Calculated properties

| formula | space group | case | functional | result | experiment |
|---|---|---|---|---|---|
| CdMg2O3 | P-3m1 | - | HSE06 | calculated band gap 3.65 eV | - |
| BeCo3Si4 | I-4m2 | - | PBEsol | bulk modulus 199 GPa | - |
| TaCuAg2Te4 | P-42m | temperature: 600, bands: hse06, carriers: holes, doping: 19 | strained cells' levels (r²SCAN, without spin-orbit coupling) | holes' deformation potential 1.2 eV | - |
| TiGe2O6 | Cmmm | temperature: 300, grain: 20 | Boltzmann equation in the hybrid HSE06 | mean lattice thermal conductivity at 300 K by the Boltzmann equation in HSE06 20.78 W/(m K); lattice thermal conductivity in its worst direction at 300 K by the Boltzmann equation in HSE06 14.89 W/(m K); ratio of the best direction's lattice thermal conductivity to the worst's at 300 K by the Boltzmann equation in HSE06 2.08; mean width of the phonons, as a share of their frequency, at 300 K by the Boltzmann equation in HSE06 1.85 %; mean lattice thermal conductivity in HSE06 at 300 K in grains of 20 nm 8.3 W/(m K) | - |
| Ga2Se5 | I4/m | - | r²SCAN with independent particles and HSE06's gap, at 589 nm | birefringence at 589 nm, if that lies below the direct gap 1.333; refractive index at 589 nm, if that lies below the direct gap 3.95 | - |
| ordered Na0.5Li0.5BC | P6_3/mmc | - | DD-r²SCANH | calculated band gap 1.65 eV | - |
| Pa3AgN4S2 | I-4m2 | - | HSE06 | static dielectric constant 46.6 | - |
| Mo4N2H | I-4m2 | (001) surface | r²SCAN | surface energy 1.59 J/m² | - |
| ThS2 | P4/nmm | - | vdW-DF3-opt2 | magnetic moment 0.00 μB per atom | - |
| SrCa2PbSe4 | P4/mmm | wavelength: 980, thickness: 1000, diameter: 20, bias: 1, gap: HSE06, bands: hse06 | AMSET (on HSE06's bands) | mobility of electrons in the photodiode 523.0 cm²/(V s); mobility of holes in the photodiode 245.0 cm²/(V s) | - |
| Al3Ni4Mn | Im-3m | - | r²SCAN | shear modulus 88 GPa; Young's modulus 225 GPa | - |
| anatase HfO2 | - | - | r²SCAN | shear modulus 49 GPa; Young's modulus 136 GPa | HfO2 (P21/c): shear modulus = 109.2 GPa (powder, sonic resonance at room temperature); HfO2 (monoclinic, P21/c): Young's modulus = 240 GPa (298 K) |